DFT results

F6GaNaRbTl (F-43m), (110)-oriented surface; DFT (r2SCAN); E_surf: 0.44 J/m2
Cu2Hf3Ir3Sb3Sc2Sn2 (R3m), (0001)-oriented surface; DFT (r2SCAN) (remark: may be polar); E_surf: 1.63 J/m2
BiO6Rh3 (C2/m); hybrid DFT (HSE06); calculated electronic band gap: 2.32 eV
Er3GaGe2Ru2 (Cmc21); DFT (r2SCAN); density: 9.77 g/cm^3; Fermi-level density of states: 0.53 per eV per atom
cubic F6K2Si (Fm-3m); hybrid DFT (HSE06); calculated electronic band gap: 9.92 eV; vs experimental value: optical gap = 9.6 eV (powder, 7.3 K, exciton peak in synchrotron VUV luminescence excitation spectrum)
scheelite-type GeO4Th; hybrid DFT (HSE06) (remark: without LO-TO splitting); maximum zone-center phonon frequency (no LO-TO splitting): 785 cm⁻¹
Al13Ge2Zr5 (C2/m); DFT (r2SCAN); mean formation energy of a set of vacancies: 2.02 eV
Mo4Ni3O15 (Cc); r²SCAN+U+rVV10; mean atomic volume: 10.7 Å3/atom
Ag3AsMg2O6 (P63/mcm), start: HSE06; G0W0 from HSE06; minimum direct G0W0 band gap (HSE06 starting point): 2.69 eV; smallest vertical gap relative to the band gap Eg, both from HSE06-based G₀W₀: 0.00 eV
Bi3La5Pt2Sb2 (P-3m1); r²SCAN+D4; net magnetization: 0.00 Bohr magnetons per atom
SiO2 (I4/mmm); hybrid DFT (HSE06); calculated electronic band gap: 7.50 eV; vs experimental value: SiO2 (phase not stated): band gap = 9.0 eV (300 K)
ordered Sn1.25Ge0.75O3 (R-3); DFT (r2SCAN); net magnetization: 0.00 Bohr magnetons per atom